DFT results

crystal	system	theory	result	expt.
rock salt EuTe	-	PBE+D3	G_iso 26.0 GPa; effective isotropic Young modulus Y 63.4 GPa; isotropic Poisson's ratio 0.220; elastic stiffness constant C11 109 GPa; elastic stiffness constant C12 2.2 GPa; elastic stiffness constant C13 2.2 GPa	C11 = 93.6 GPa (single crystal, 77.6 K, ultrasonic velocities), C12 = 6.7 GPa (77.6 K)
zircon-type LuVO4	based on the r2SCAN crystal structure	HSE06	calculated band gap 4.5 eV	band gap = 3.87 eV (luminescence excitation spectra)